Calculated properties

When tetragonal Ti₃ReCu intermetallic in I4mm, tetragonal is calculated with DFT (r2SCAN), the average volume per atom is 15.2 Å3/atom. We ran HSEsol on rhombohedral AsP₃ in R3m, rhombohedral and found that its average volume per atom is 26.9 Å3/atom. When tetragonal Fe₂BeB₂ (iron beryllium boride) in P4/mbm, tetragonal is calculated with DFT (r2SCAN), the average volume per atom is 7.8 Å3/atom. We ran hybrid DFT (HSE06) on trigonal BaCd(SO₄)₂ in P321, trigonal and found that its average volume per atom is 15.2 Å3/atom. We ran DFT (r2SCAN) on orthorhombic Zr₂MnIrSi₂ (zirconium manganese iridium silicide) in Pmn2₁, orthorhombic and found that its average volume per atom is 16.1 Å3/atom. When TiSe in Pnma is calculated with DFT (PBE), the average volume per atom is 17.6 Å3/atom. In the lab, it shows a volume of 17.56 Å³/atom (diffraction). We ran DFT (r2SCAN) on cubic FrRaBiThO₆ in F-43m, cubic and found that its average volume per atom is 17.6 Å3/atom. We ran DFT (PBE) on cubic nickel monoboride (NiB) in P2₁3, cubic and found that its average volume per atom is 8.2 Å3/atom. Measurements on NiB (Cmcm) find a volume of 8.02 Å³/atom (diffraction). When rhombohedral Li₇Mo₄N₈ (lithium molybdenum nitride) in R-3m, rhombohedral is calculated with DFT (r2SCAN), the average volume per atom is 8.9 Å3/atom. When half-Heusler MgPdSb is calculated with r2SCAN+rVV10, the average volume per atom is 20.6 Å3/atom. We ran DFT (LDA) on RbIF8 in Amm2 and found that its average volume per atom is 13.9 Å3/atom. When tetragonal ThZrSb (thorium zirconium antimonide) in P4/nmm, tetragonal is calculated with r2SCAN+rVV10, the average volume per atom is 26.9 Å3/atom.